Simulation summary

DFT-LDA run on Ga2TeS, freestanding sheet finished: formation energy per atom = -0.45 eV per atom
TPSS run on boron nitride in Fmm2, No. 42 (remark: doubtful: it includes the strain energy of another functional's geometry) finished: formation energy per atom = -1.25 eV per atom; vs lab value: BN (hexagonal, P63/mmc): formation enthalpy = -254.4 kJ/mol, or -1.318 eV/atom (298 K)
MACE-MPA-0 (machine-learned potential) run on α-tin monoxide in P4/nmm, No. 129 (remark: doubtful: it includes the strain energy of another functional's geometry) finished: formation energy per atom = -1.41 eV per atom; vs lab value: formation enthalpy = -285.8 kJ/mol (298 K, Barin thermochemical tables)
r2SCAN meta-GGA run on ilmenite potassium metaantimonate finished: formation energy per atom = -1.78 eV per atom
optB88-vdW run on WAlAs in I4mm (remark: doubtful: it includes the strain energy of another functional's geometry) finished: formation energy per atom = -0.05 eV per atom
DFT (PBEsol) run on Al2LuYO6 in R3, No. 146 finished: formation energy per atom = -3.23 eV per atom
r2SCAN meta-GGA run on Mo2MnMgN4 in P-3m1, No. 164 finished: formation energy per atom = -0.77 eV per atom
r2SCAN meta-GGA run on Li2GeSe3 in Cc, No. 9 (remark: doubtful: it includes the strain energy of another functional's geometry) finished: formation energy per atom = -0.90 eV per atom
PBE+D3(BJ) run on niobium disulfide in P63/mmc, No. 194, freestanding sheet, 1 ML finished: formation energy per atom = -1.06 eV per atom
AM05 run on CsRbH4P2O8 in Pm finished: formation energy per atom = -1.89 eV per atom
MACE-MPA-0 (machine-learned potential) run on WTiN2 in P-6m2, No. 187 finished: formation energy per atom = -0.92 eV per atom
WC run on Al5P3Sb2 in C2 (remark: doubtful: it includes the strain energy of another functional's geometry) finished: formation energy per atom = -0.38 eV per atom
DFT (PBE) run on rhombohedral lithium niobate in R3c, No. 161 finished: formation energy per atom = -2.62 eV per atom; vs lab value: formation enthalpy = -1338 kJ/mol
vdW-DF-cx run on SnPbO2 in Pmma, No. 51, freestanding sheet, 1 ML (remark: doubtful: it includes the strain energy of another functional's geometry) finished: formation energy per atom = -1.17 eV per atom
DFT (PBEsol) run on Mn2PtNi9 in Cmmm finished: formation energy per atom = -0.06 eV per atom
SCAN run on SnSiO4 in Pmmm, No. 47 finished: formation energy per atom = -2.19 eV per atom